Computed values

W2Zr3C5 (space group R-3m) by DFT-r2SCAN -> volume 11.9 Å³/atom
tetragonal Mg4 Ni1 Sc5 (space group P4/mmm) by DFT-HSE06 -> volume 21.9 Å³/atom
tetragonal C1 Cu3 S4 (space group I$\bar{4}$2m), +1% uniaxial strain along [001] by PET-MAD-S 1.6 (machine-learned potential) -> volume 15.4 Å³/atom
Ba2Sr2Zn (space group I4/mmm), +0.75% uniaxial strain along [100] by PET-MAD-S 1.6 (machine-learned potential) -> volume 48.4 Å³/atom
monoclinic C$_4$H$_4$N$_8$O$_2$ (space group P2$_1$/c), at 4.5 GPa by PET-OMAD-S+D3(BJ) (machine-learned potential) -> volume 8.2 Å³/atom; vs experimental value: C4H4N8O2 (P21/c) at ambient pressure: volume 10.03 Å³/atom (153 K, diffraction)
orthorhombic B2 Mn1 (space group Pmmn) by optPBE-vdW -> volume 7.9 Å³/atom; vs experimental value: B2 Mn1 (P6/mmm): volume 7.93 Å³/atom (diffraction)
trigonal S1 Te3 W1 Zr1 (space group P3m1) by vdW-DF3-opt2 -> volume 25.2 Å³/atom
orthorhombic Ge1 Ir2 Si3 Ti4 (space group Imma) by PET-OMat-S (machine-learned potential) -> volume 15.0 Å³/atom
orthorhombic Ca3 O1 Si1 (space group Imma), -1% uniaxial strain along [010] by DFT-PBEsol -> volume 20.2 Å³/atom; vs experimental value: unstrained Ca3 O1 Si1 (Pnma): volume 20.98 Å³/atom (diffraction)
Fe2Co3Pt (space group P-3m1), +1.2% uniaxial strain along [0001] by DFT-PBEsol -> volume 11.7 Å³/atom
hexagonal Na1 Se2 Yb1 (space group P6$_3$/mmc) by PET-OMat-S (machine-learned potential) -> volume 25.7 Å³/atom; vs experimental value: Na1 Se2 Yb1 (R-3m): volume 24.67 Å³/atom (298 K, diffraction)
rhombohedral Al5 As2 N3 (space group R3m) by PET-OMAD-S (machine-learned potential) -> volume 14.1 Å³/atom
triclinic C$_{12}$H$_{16}$NiO$_2$S$_8$ (space group P$\bar{1}$), at 4 GPa by PET-MAD-S 1.6+D3(BJ) (machine-learned potential) -> volume 9.9 Å³/atom; vs experimental value: C12H16NiO2S8 (P-1) at ambient pressure: volume 12.35 Å³/atom (150 K, diffraction)
SnGe5S6 (space group P2/m) by PET-OMat-S (machine-learned potential) -> volume 21.0 Å³/atom
Ga2S2Te (space group R-3m), -1% biaxial strain in the (0001) plane by rev-vdW-DF2 -> volume 21.5 Å³/atom
hexagonal Hf4 Mg1 N2 O1 (space group P$\bar{6}$m2) by DFT-PBEsol -> volume 14.1 Å³/atom